Computed values

Formula  Space group  System  Theory  Result  experimental value
Ba2O6RuTi  Fm-3m  shear strain of +3% between the [110] and [001] directions  DFT-PBE  mean NN distance 2.166 Å; distance from barium to the closest atom in its first coordination shell 2.814 Å; maximum first-shell Ba–neighbour separation r_max 2.876 Å  -
Al  -  -  DFT-PBE  compression modulus 78 GPa  bulk modulus = 72 GPa (approximate value)
MnP-type GePd  -  -  MACE-MPA-0 (machine-learned potential)  V/N 16.5 A^3/atom  volume = 15.75 Å³/atom (diffraction)
N3Nb2Ti  C2/m  -  DFT-PBE  D(E) averaged from about 0.4 eV below to about 0.4 eV above E_F 0.439 states/eV per atom; G_VRH 154.9 GPa; VRH-averaged elastic modulus E 395.7 GPa  -